Simulation summary

Within rVV10, trigonal TiSn2NbS8 [No. 156] (remark: without LO-TO splitting) is found to have a highest zone-center phonon of 358 cm⁻¹.

triclinic C10H8Cl2AgI2N2 [No. 2] was studied in r2SCAN+D3(BJ) (remark: doubtful), where its longest distance from Cl to its first shell of neighbours equals 2.835 Å.

rhombohedral V2WFe2 [No. 166] was studied in MACE-MPA-0 (machine-learned potential), where its lowest optical phonon at the zone centre (negative if imaginary) equals 137.3 cm⁻¹.

orthorhombic FeCoPtAu5 [No. 25] was studied in HSE06, where its magnetic moment equals 0.7 μB per atom.

Within MN15-L, Mn2CoInN [P4/mmm] (+2% biaxial strain in the (001) plane) is found to have a density of states within about 0.2 eV of the Fermi level of 0.486 states/eV per atom, a spin polarisation near the Fermi level of -48.72 % and a largest spin moment on one atom of 3.602 μB.

Within r²SCAN, monoclinic ordered SrSn0.5Ge0.5O3 [No. 12] is found to have a formation energy of -2.5 eV per atom.

monoclinic Y2Au6Al [No. 12] was studied in MACE-MPA-0 (machine-learned potential), where its bulk modulus equals 96 GPa.

Co3Ga2In2 [R-3m] was studied in SOGGA, where its density of states within about 0.2 eV of the Fermi level equals 0.868 states/eV per atom.

cubic TaCr2 [No. 227] was studied in r²SCAN, where its density of states within about 0.2 eV of the Fermi level equals 0.856 states/eV per atom, its shear modulus (Hill average) equals 84.11 GPa, its Young's modulus (Hill average) equals 227.7 GPa, its elastic constant C11 equals 349.4 GPa, its elastic constant C12 equals 214.6 GPa and its elastic constant C44 equals 97.53 GPa.

Ba2LaCoO6 [Fm-3m] was studied in r2SCAN+SOC, where its density of states within about 0.2 eV of the Fermi level equals 0.531 states/eV per atom, its largest spin moment on one atom equals 1.479 μB and its largest orbital moment on one atom, in size equals 0.089 μB.

orthorhombic ordered W0.5Mo0.5O2 [No. 38] was studied in rev-vdW-DF2 (remark: doubtful), where its electron effective mass equals 0.64 electron masses.

Experiment gives RuSi0.5Ge0.5 (alloy, P213) a band gap of 0.2 eV (electrical transport). Within r²SCAN, cubic ordered RuSi0.5Ge0.5 [No. 225] is found to have a calculated band gap of 0.0 eV.

Within MACE-MPA-0 (machine-learned potential), AgAu3Bi4O8 [R-3m] is found to have a bulk modulus of 78 GPa.

tetragonal Cu9In2Ge [No. 123] (+1% isotropic strain within the (110) plane) was studied in HSE06, where its density of states within about 0.4 eV of the Fermi level equals 0.260 states/eV per atom, its energy relative to the unstrained cell equals 1.842 meV/atom and its mean in-plane stress, positive in tension equals 1.959 GPa.

Ga2Al2NP3 [Cm] was studied in HSE06, where its calculated smallest direct gap equals 1.179 eV.

Ba4Mg4AsP3O2 [Amm2] (-4.5% biaxial strain in the (010) plane) was studied in PBEsol, where its volume equals 20 Å³ per atom.

monoclinic Mn6Fe3Co2Ni [No. 8] was studied in r²SCAN, where its volume equals 10 Å³ per atom.

tetragonal FeSn4 [No. 124] was studied in WC, where its density of states within about 0.4 eV of the Fermi level equals 0.573 states/eV per atom.

Within PBEsol, cubic rubidium hexafluorosilicate (Rb2SiF6) [No. 225] (remark: doubtful) is found to have a hole mass (harmonic mean over directions) of 8.389 m_e.

monoclinic PbSi4C4Sn [No. 8] was studied in LAK (remark: doubtful: it includes the strain energy of another functional's geometry), where its formation energy equals 0.6 eV per atom.

chalcopyrite copper gallium telluride (+1% [110] uniaxial strain) was studied in r²SCAN, where its electron effective mass equals 0.07 electron masses.

triclinic gallium trichloride (GaCl3) [No. 2] (under 2 GPa pressure) was studied in rev-vdW-DF2, where its median energy of the optical transitions equals 8.607 eV.

Within r²SCAN, tetragonal TiNi4Al5 [No. 123] (+1% isotropic strain within the (001) plane) is found to have a reflectance at 589 nm of 50.02 %, a refractive index at 589 nm of 2.370, an extinction coefficient at 589 nm of 2.759, a refractive index at 193 nm of 1.714 and an extinction coefficient at 193 nm of 2.317.

trigonal PS2 [No. 164] was studied in PET-OMAD-S (machine-learned potential) (remark: doubtful: it includes the strain energy of another functional's geometry), where its formation energy equals -0.1 eV per atom.